Calculated properties

## WReS4 in Cm
GGA-PBEsol results
density of states within about 0.2 eV of the Fermi level: 0.423 states/eV per atom

## monoclinic ScInGa3AlN6 in Cm, no. 8
GGA-PBEsol results
volume: 12.3 Å³/atom

## (001)-oriented tetragonal ZnS surface in P42/mnm, no. 136, thickness t = 11.4 Å
HSE06@PBE results
electron affinity: 3.29 eV
lab value: ZnS (phase not stated): electron affinity = 3.9 eV (300 K)

## tetragonal Li4OI2 in I4/mmm, no. 139, isolated sheet, 3-layer
PBE+D3(BJ) results
mean distance to the nearest neighbour: 2.188 Å
height between the outermost atoms: 19.81 Å
mean spacing of the layers: 7.537 Å

## orthorhombic Sb2S3 in Pnma, no. 62, P substitutional on S (P_S) (2-fold site), P doping level: 4.17%
HSEsol results
calculated widest gap near the Fermi level: 0.871 eV
calculated gap between filled and empty levels: 0.478 eV
net spin moment of the cell: 1 μB
largest spin moment on one atom: 0.257 μB
lab value: undoped Sb2S3 (orthorhombic stibnite, Pnma): band gap = 1.7 eV (single crystal, optical absorption)

## orthorhombic TaWO4 in Cmmm, no. 65, neutral O vacancy (V_O) (next to 1 Ta and 2 W), simulation box of 24 atoms
LAK results
density of states within about 0.4 eV of the Fermi level: 0.246 states/eV per atom

## hexagonal Ta3NbC4 in P-6m2, no. 187, neutral Ta vacancy (V_Ta) (site 2 of 2), 32-atom supercell, elemental reference states
r²SCAN results
formation energy: 4.03 eV

## (100)-oriented tetragonal SnGeO4 surface in P-421m, no. 113, thickness t = 9.3 Å
PBE+D3(BJ) results
ionization potential: 7.95 eV

## Sc2Y2AlN5 in R3m, neutral Sc vacancy (site 1 of 2), 30-atom cell, from the pure elements
MACE-MPA-0+D3(BJ) (machine-learned potential) results
formation energy: 9.28 eV

## rhombohedral GaAlO3 in R3m, no. 160, isolated sheet, 2-layer
PBE+D3(BJ) results
mean distance to the nearest neighbour: 1.835 Å
height between the outermost atoms: 11.40 Å
mean spacing of the layers: 6.959 Å

## (001)-oriented orthorhombic Ta2VC3 surface in Immm, no. 71, thickness t = 9.2 Å
r²SCAN results
remark: doubtful: it includes the strain energy of another functional's geometry
surface energy: 3.56 J/m2

## rhombohedral InGaSbAs in R3m, no. 160
GGA-PBEsol results
volume: 28.3 Å³/atom

## orthorhombic Sr3Sn2O7 in Cmcm, no. 63
HSE06 results
calculated widest gap near the Fermi level: 4.041 eV
calculated gap between filled and empty levels: 4.041 eV

## Cd2Zn3S3Te2 in R3m
PET-OMat-S (machine-learned potential) results
volume: 26.2 Å³/atom

## YAlO3, (11-20) thin film, ≈8-Å-thick layer with the outermost O substituted by S, indices in the ordered crystal's lattice basis
GGA-PBEsol results
mean distance to the nearest neighbour: 1.991 Å
height between the outermost atoms: 8.470 Å
distance from a replaced site to the nearest atom of the rest of the film: 2.285 Å

## Pb3SnI8 in P2/m, sheet, 1 layer
r2SCAN+D3(BJ) results
calculated band gap: 2.56 eV

## (100)-oriented tetragonal AuPS4 surface in I-4, no. 82, thickness t = 6.6 Å
vdW-DF-cx results
remark: doubtful: it includes the strain energy of another functional's geometry
surface energy: -0.08 J/m2

## orthorhombic Cu2GeSe3
GGA-PBEsol results
lattice constant a: 3.971 Å
lattice constant b: 11.65 Å
lattice constant c: 5.475 Å
density: 5.727 g/cm³
mean distance to the nearest neighbour: 2.370 Å
shortest distance between two atoms: 2.362 Å
lab value: a = 5.55 Å (on the paper's own axes), density = 5.57 g/cm³

## Cu3VSe4 in P-43m
GGA-PBE results
formation energy: -0.49 eV/atom

## (11-20)-oriented trigonal Au3AgIn surface in P3m1, no. 156, thickness t = 9.2 Å
GGA-PBEsol results
work function: 4.75 eV

## (010)-oriented monoclinic VNbO4 surface in P21/c, no. 14, thickness t = 7.1 Å
GGA-PBE results
magnetic moment: 0.28 μB/atom

## InGaO3 in R32, N substituting for O (next to 2 Ga), 1 in 24
PBE+D4 results
net spin moment of the cell: 1 μB
largest spin moment on one atom: 0.506 μB

## H4MgCdO4 in C2/m
vdW-DF-C09 results
remark: doubtful
hole mass (harmonic mean over directions): 1.152 m_e

## trigonal In2SeS in P-3m1, no. 164
HSE06@PBE results
calculated band gap: 1.24 eV